Compound; Space group; Case; Functional; Remark; Result; experiment
monoclinic WTi2SiC4; Pm; -; DFT (r2SCAN); -; "unit cell dimension a 5.765 Å; cell length b 3.224 Å; cell parameter along the c axis 10.63 Å"; -
orthorhombic Sc2SbS; Pnma; -; DFT (r2SCAN); -; average volume per atom 22.2 Å³/atom; -
trigonal RbAu3Se2; P-3m1; -; SG4; -; bulk elastic modulus 13 GPa; -
tetragonal Zr4Mn(101) surface; I4/m; 8.9 Å film; hybrid DFT (HSE06); -; vacuum work function 3.01 eV; -
trigonal Pb2SnSTe2(11-20) surface; P3m1; 8.8 Å film; HISS; -; valence band maximum below the vacuum level 5.07 eV; -
hexagonal LaNi2Ga(10-10) surface; P6_3/mmc; 14.4 Å film; HSEsol; -; density of states within about 0.2 eV of the Fermi energy 0.514 states/eV per atom; -
tetragonal V3Ru4Ni(100) surface; I4/mmm; 6.3 Å film; r2SCAN+rVV10; -; density of states within about 0.2 eV of the Fermi energy 1.088 states/eV per atom; -
orthorhombic Fe5Pt6Ni; Cmmm; -; DFT (PBEsol); -; "density of states within about 0.4 eV of the Fermi energy 0.873 states/eV per atom; spin polarization P close to the Fermi level -34.52 %; largest local spin magnetic moment μ_spin 3.034 μB"; -
Nb3ReSe8; -; neutral Se vacancy (site 3 of 4) in a sheet, 36-atom cell; hybrid DFT (HSE06); -; "density of states within about 0.4 eV of the Fermi energy 0.130 states/eV per atom; net spin magnetization integrated over the cell 0.000 μB; largest local spin magnetic moment μ_spin 0.416 μB"; -
spinel zinc aluminum selenide; -; -; hybrid DFT (HSE06); -; average volume per atom 21.2 Å³/atom; ZnAl2Se4 (I-4): volume = 23.58 Å³/atom (diffraction)
monoclinic Pt2Fe2NiSi2; Cm; -; DFT (PBEsol); -; bulk elastic modulus 210 GPa; -
tetragonal PtNi3Al4(100) surface; I4/mmm; 4.1 Å film; BEEF-vdW; -; density of states within about 0.2 eV of the Fermi energy 0.658 states/eV per atom; -
monoclinic Ga2AlP3(010) surface; Cc; 11.6 Å film; TASK; -; valence band maximum below the vacuum level 5.76 eV; -
tetragonal magnesium aluminate; I4_1/amd; hydrogen-on-oxygen substitution (H_{O}), 1 in 16; DFT (PBEsol); doubtful: this method may have relaxed the cell to another structure than the given one; "calculated largest energy gap near the Fermi level 5.413 eV; calculated energy gap between occupied and unoccupied states 0.000 eV"; -
orthorhombic ordered CoTeCl0.5Br0.5; Pmm2; -; r2SCAN+rVV10; -; E_form -0.43 eV/atom; -
ScNbFeGe2; C2/m; -; hybrid DFT (HSE06); doubtful: the average over energy may be far from the value at the Fermi level itself, and can even change the other way; density of states within about 0.4 eV of the Fermi energy 0.480 states/eV per atom; -